First-principles data

| Formula | Space group | Case | Theory | Remark | Result | experimental value |
|---|---|---|---|---|---|---|
| AgAu(101) | P4/mmm | 9.4 Å thin film | GGA-PBE | doubtful: it includes the strain energy of another functional's geometry | surface energy 0.7 J/m² | - |
| B27 TiSi(010) | - | 3.6 Å thin film | r²SCAN | - | density of states within about 0.2 eV of the Fermi level 0.639 states/eV per atom | - |
| PtSSe | P-3m1 | sheet, 2 layers | PBE+D3(BJ) | - | mean distance to the nearest neighbour 2.441 Å; height between the outermost atoms 7.309 Å; mean spacing of the layers 4.709 Å | - |
| TaCo3 | - | (0001) surface slab, around 10 angstroms thick, outermost cobalt swapped out for silver | GGA-PBEsol | - | density of states within about 0.2 eV of the Fermi level 0.684 states/eV per atom; spin polarisation near the Fermi level -28.33 %; largest spin moment on one atom 0.476 μB | - |
| rhombohedral Bi2Te3 | R-3m | sheet, 2 layers | r2SCAN+D3(BJ) | - | calculated band gap 0.9 eV | Bi2Te3 (rhombohedral tetradymite, R-3m): band gap = 0.14 eV (film, 10 layers, 300 K, ARPES) |
| ordered Hf0.5Zr0.5O2 | P2_1/m | F-on-O substitution (FO) (site 3 of 4), x_F = 6.25% | GGA-PBEsol | - | lattice constant a 5.126 Å; lattice constant b 3.594 Å; lattice constant c 7.152 Å; mean distance from the doped site to its 2 nearest neighbours 2.215 Å; change in volume per atom 0.127 % | - |
| NiAuSn8 | C222 | - | LDA | - | density of states within about 0.2 eV of the Fermi level 0.381 states/eV per atom; shear modulus (Hill average) 26.97 GPa; Young's modulus (Hill average) 71.72 GPa | - |
| TaC | - | (110) surface slab, around 10 angstroms thick, outermost tantalum swapped out for vanadium | PW91 | - | work function 4.4 eV | - |
| ZnTlGaO4 | R3m | neutral Tl vacancy, 28-atom cell | LDA | - | net spin moment of the cell 3 μB; largest spin moment on one atom 0.288 μB | - |
| BaAg2O2 | I4_1/amd | neutral missing Ag atom (VAg), 30-atom cell, chemical potentials of the pure elements | r2SCAN+rVV10 | - | defect formation energy 1.4 eV | - |
| Si4CGe3 | Amm2 | P substituting for C, 1 in 4 | GGA-PBEsol | - | lattice constant a 3.775 Å; lattice constant b 7.577 Å; lattice constant c 10.64 Å; mean distance from the doped site to its 4 nearest neighbours 2.475 Å; change in volume per atom 3.190 % | - |
| chalcopyrite AgInSe2 | - | - | LDA | - | volume 27 Å³ per atom | volume = 27.00 Å³/atom (diffraction) |
| Ga4TeSe2S | P3m1 | P-on-S substitution (PS), 1-in-4 replacement | PET-OMat-S+D3(BJ) (machine-learned potential) | - | substitution energy 1.3 eV | - |
| SrCd | Pm-3m | Zr substituting for Sr, 12.5% Zr | WC | - | density of states within about 0.4 eV of the Fermi level 0.675 states/eV per atom | - |
| cubic perovskite CsCdBr3 | Pm-3m | - | GGA-PBEsol | - | volume 33 Å³ per atom | volume = 30.28 Å³/atom (diffraction) |
| ordered Mg0.25Cd0.75O | Cmc2_1 | - | MACE-MPA-0 (machine-learned potential) | - | energy of formation -1.5 eV per atom | - |